In the lab, ZrSiO4 (I41/amd) shows a volume of 10.88 Å³/atom (diffraction). At the DFT-PBE level, ZrSiO4 (F-43m, no. 216) shows a volume per atom of 23.9 Å^3/atom.